Simulation summary

| compound | symmetry | system | functional | remark | result | experiment |
|---|---|---|---|---|---|---|
| GaInSeTe | Ima2, No. 46 | +2% uniaxial deformation along [100], cell otherwise fixed | r2SCAN | doubtful: the gap is so narrow that the bands may be crossed or inverted | computed band gap 0.07 eV | - |
| Mn4Se3Te | Pmm2, No. 25 | - | r2SCAN | doubtful: it includes the strain energy of another functional's geometry | energy of formation -0.83 eV/atom | - |
| Bi2Sb2Se3Te3 | R3m, No. 160 | -2% biaxial strain parallel to (0001) | PBE+D4 | doubtful: the gap is so narrow that the bands may be inverted | hole mass (harmonic mean over directions) 0.151 m_e | - |
| InAlO3 | R-3c | - | MACE-MPA-0+D3(BJ) (machine-learned potential) | - | elastic constant C44 86.64 GPa; Poisson's ratio (Hill average) 0.365; longitudinal speed of sound in a polycrystal 6.481 km/s; transverse speed of sound in a polycrystal 2.992 km/s; elastic Debye temperature 465.2 K | - |
| Ge2SiSn | Pmm2, No. 25 | -3% biaxial strain parallel to (010) | GFN1-xTB (tight binding) | - | volume 25.0 Å³/atom | - |
| wurtzite GeSi | - | +2% uniaxial deformation along [1-100], cell otherwise fixed | PET-MAD-S 1.6 (machine-learned potential) | - | energy relative to the unstrained cell 3.823 meV/atom; uniaxial stress, positive in tension 2.848 GPa | - |
| CaMgOS | Pmmm, No. 47 | - | MACE-MPA-0 (machine-learned potential) | - | lowest optical phonon at the zone centre (negative if imaginary) -192.7 cm⁻¹ | - |
| Bi2CdSi | P3m1, No. 156 | - | PET-MAD-S 1.6 (machine-learned potential) | - | volume 34.6 Å³/atom | - |
| Ta3Nb3Pb2 | R32 | +1.2% biaxial strain in the (0001) plane | PET-OMAD-S (machine-learned potential) | - | volume 18.8 Å³/atom | - |
| Li4OS3Ti | Cmc21, No. 36 | - | SevenNet-l3i5 (machine-learned potential) | - | lowest optical phonon at the zone centre (negative if imaginary) 36.17 cm⁻¹ | - |
| HfPtTe4 | P2/m, No. 10 | - | r2SCAN+rVV10 | doubtful: it includes the strain energy of another functional's geometry | energy of formation -0.58 eV/atom | - |
| HfS2 | - | two-dimensional (2D) nanosheet | PBE | - | mean distance to the nearest neighbour 2.555 Å; height between the outermost atoms 2.890 Å; lattice constant a 3.650 Å; mean distance from the Hf site to its 6 nearest neighbours 2.555 Å | - |
| LiErTa | P63/mmc | - | PET-OMat-S (machine-learned potential) | - | shear modulus (Hill average) 23.14 GPa; Young's modulus (Hill average) 62.16 GPa; elastic constant C11 86.20 GPa; elastic constant C12 48.51 GPa; elastic constant C13 46.70 GPa; elastic constant C33 156.7 GPa | - |
| β-quartz O2Si | - | uniaxial strain ε = +2% along [0001] | r2SCAN | - | energy relative to the unstrained cell 1.787 meV/atom; uniaxial stress, positive in tension 2.213 GPa | - |
| MoN4Nb2Ti | P3m1, No. 156 | +0.5% biaxial strain parallel to (11-20) | r2SCAN | - | density of states within about 0.2 eV of the Fermi level 0.368 states/eV per atom; energy relative to the unstrained cell 0.983 meV/atom; mean in-plane stress, positive in tension 3.317 GPa | - |
| rock salt LaP | - | +2.4% biaxial strain parallel to (001), zero out-of-plane strain | RPBE | - | lowest optical phonon at the zone centre (negative if imaginary) 119.7 cm⁻¹ | - |
| Cd2MgSe4Zn | Cm, No. 8 | - | MACE-MPA-0+D3(BJ) (machine-learned potential) | - | volume 26.6 Å³/atom | - |
| AuS2Sb | P3m1, No. 156 | - | r2SCAN | - | computed smallest direct gap 0.609 eV | - |
| AlGaInSb3 | Cm, No. 8 | - | PBEsol | - | volume 30.7 Å³/atom | - |
| AlAs4Ga3 | Cc, No. 9 | - | PET-OMAD-S (machine-learned potential) | - | energy of formation -0.34 eV/atom | - |
| Ge2MoNiPd2 | P-4m2, No. 115 | -1.6% biaxial strain parallel to (100) | r2SCAN | - | volume 14.7 Å³/atom | - |
| Cd2S3Zn | C2, No. 5 | -1% biaxial strain parallel to (001) | PBEsol | - | volume 22.5 Å³/atom | - |
| Mg2SSe6Sn | - | two-dimensional (2D) nanosheet | PBE | - | mean electron mass 0.52 m_e | - |
| Pt3NiSi4 | Cmc21 | -3% biaxial strain in the (001) plane | PBEsol | - | density of states within about 0.4 eV of the Fermi level 0.267 states/eV per atom; mean in-plane stress, positive in tension -10.40 GPa | - |
| AlRu2Ti | P4/mmm, No. 123 | uniaxial strain ε = +3% along [001] | PBEsol | - | lattice constant a 2.996 Å; lattice constant c 6.177 Å; density 8.298 g/cm³; mean distance to the nearest neighbour 2.620 Å; shortest distance from Ti to its first shell of neighbours 2.625 Å; longest distance from Ti to its first shell of neighbours 2.625 Å | - |
| ErNi4Ag | F-43m | - | MACE-MPA-0 (machine-learned potential) | - | volume 14.0 Å³/atom | - |
| C4CoSc3 | Immm, No. 71 | +1.5% biaxial strain parallel to (001) | PBEsol | - | lattice constant a 3.458 Å; lattice constant b 4.355 Å; lattice constant c 11.74 Å; density 4.541 g/cm³; mean distance to the nearest neighbour 1.866 Å; shortest distance from Co to its first shell of neighbours 2.042 Å | C4CoSc3 (high-temperature orthorhombic, Immm): a = 3.395, b = 4.375, c = 11.997 Å (single crystal, 300 K, single-crystal X-ray diffraction, on the paper's own axes) |
| β-AgMgSb | - | - | r2SCAN+D4 | - | computed band gap 0.00 eV | AgMgSb (I-4c2): band gap = 0.16 eV (estimate from experiment) |
| FeNi9Pt2 | Cmmm, No. 65 | +3% biaxial strain parallel to (001) | PBE | - | lattice constant a 5.284 Å; lattice constant b 15.84 Å; lattice constant c 3.470 Å; density 11.14 g/cm³; mean distance to the nearest neighbour 2.523 Å; shortest distance from Fe to its first shell of neighbours 2.487 Å | - |
| As4TaW | Cmmm, No. 65 | - | PBEsol | - | volume 16.1 Å³/atom | - |
| Ba2FeNbO6 | P4/mmm, No. 123 | - | LDA+U | not the ground state | density of states within about 0.2 eV of the Fermi level 0.048 states/eV per atom; spin polarisation near the Fermi level 40.46 %; largest spin moment on one atom 4.228 μB | - |
| PtNiGeSi | Pm | - | PBE | - | volume 14.6 Å³/atom | - |